Simulation summary

Compound, Space group, Case, Functional, E_vac − E_F [eV], lab value
ZrNiGa, P-62m, "(0001) surface, ending in Zr3Ni over Ni2Ga3", r²SCAN, 3.49, -
CsCl-type CaPd, Pm-3m, "(100) surface, ending in Pd over Ca", r²SCAN, 4.43, -
Sc3Zn3O, Fd-3m, "(100) surface, ending in Sc over 2 Zn", r²SCAN, 3.70, -
TaCoP, Pnma, "(100) surface, ending in Co over P", r²SCAN, 4.61, -
1T-VSe2, P-3m1, "(0001) surface, ending in Se over V", r2SCAN+rVV10, 5.40, "VSe2 (P-3m1): work function 5 eV (film, 1 layer, 300 K, synchrotron photoemission)"
Sc3ZrSn2C2, P3m1, "(10-11) surface, ending in Sc over C", r²SCAN, 2.79, -
InZr4N3, P6_3/mmc, "(10-11) surface plane, In-terminated, with Zr, Zr, N, ZrN, In, N, Zr, Zr, Zr (out of ZrN), Zr, N, N, N and ZrN beneath", r²SCAN, 3.18, -
ScMnFe, Imma, "(011) surface plane, terminated by half a plane of Fe, with Sc beneath", r²SCAN, 3.11, -
CaLaPdAu, Amm2, "(100) surface plane, terminated by half a plane of CaPd, with LaAu beneath", r²SCAN, 2.87, -
Hf3Nb2Ga3, P6_3/mcm, "(10-10) surface plane, Ga-terminated, with Nb beneath", r²SCAN, 4.80, -
LuRu3O9, P2_1/m, "(001) surface plane, O-terminated, with 2 Ru beneath", r²SCAN, 5.28, -
pyrite-type NiP2, -, "(110) surface plane, P-terminated, with Ni2P2 beneath", r²SCAN, 5.00, -